When Li2GeO3 (Cmc2_1, orthorhombic) is calculated with vdW-DF3-opt2, the bulk modulus is 73 GPa.

Experimentally, SnNiHf (F-43m) has a volume of 18.76 Å³/atom (diffraction). We ran vdW-DF2 on half-Heusler SnNiHf (F-43m, cubic) and found that its volume is 20.5 Å³/atom.

When InAs (F-43m) is measured, the bulk modulus is 57.9 GPa (zincblende). We ran vdW-DF2 on zinc-blende InAs (F-43m, cubic) and found that its bulk modulus is 37 GPa.

Measurements on Cr2CdSe4 (Fd-3m) find a static permittivity of 14.2 (spinel, 295 K). When spinel Cr2CdSe4 is calculated with B3LYP, the static dielectric constant is 11.9.

We ran r²SCAN+D3 on Heusler MnFe2Si and found that its formation energy is -0.23 eV/atom.

When θ-Al13Fe4 (C2/m, monoclinic) is calculated with revPBE, the longitudinal speed of sound is 7.52 km/s, the transverse speed of sound is 4.39 km/s and the Debye temperature is 591 K.

We ran SCAN on calcium magnesium silicide (CaMgSi) (Pnma, orthorhombic) and found that its formation energy is -0.49 eV/atom.

In experiments on Ir2La (Fd-3m), the volume is 18.92 Å³/atom (diffraction). When cubic Laves phase Ir2La is calculated with r²SCANh, the volume is 18.9 Å³/atom.